DFT results

Within the Hubbard-I limit (on PBEsol, with multiplets scaled to measurement), orthorhombic EuGaO3 [Pnma] is found to have a charge transfer energy ΔCT from the occupied bands to the 4f shell of 3.1 eV and a lanthanide valence in the Hubbard-I approximation of 3. Within the Hubbard-I limit (on PBEsol, with multiplets scaled to measurement), NaEuO2 [I41/amd] is found to have a charge transfer energy ΔCT from the occupied bands to the 4f shell of 3.2 eV and a lanthanide valence in the Hubbard-I approximation of 3. tetragonal IOYb [P4/nmm] was studied in the Hubbard-I limit (on PBEsol, with multiplets scaled to measurement), where its charge transfer energy ΔCT from the occupied bands to the 4f shell equals 3.2 eV and its lanthanide valence in the Hubbard-I approximation equals 3. Within the Hubbard-I limit (on PBEsol, with multiplets scaled to measurement), tetragonal ClOYb [P4/nmm] is found to have a charge transfer energy ΔCT from the occupied bands to the 4f shell of 3.7 eV and a lanthanide valence in the Hubbard-I approximation of 3. Within the Hubbard-I limit (on PBEsol, with multiplets scaled to measurement), rhombohedral C2KO6Yb [R-3] is found to have a charge transfer energy ΔCT from the occupied bands to the 4f shell of 3.5 eV and a lanthanide valence in the Hubbard-I approximation of 3. trigonal O2SeYb2 [P-3m1] was studied in the Hubbard-I limit (on PBEsol, with multiplets scaled to measurement), where its charge transfer energy ΔCT from the occupied bands to the 4f shell equals 3.3 eV and its lanthanide valence in the Hubbard-I approximation equals 3. Within the Hubbard-I limit (on PBEsol, with multiplets scaled to measurement), monoclinic EuMo2NaO8 [C2/m] is found to have a charge transfer energy ΔCT from the occupied bands to the 4f shell of 3.5 eV and a lanthanide valence in the Hubbard-I approximation of 3. Within the Hubbard-I limit (on PBEsol, with multiplets scaled to measurement), EuBO3 [R-3c] is found to have a charge transfer energy ΔCT from the occupied bands to the 4f shell of 3.05 eV and a lanthanide valence in the Hubbard-I approximation of 3.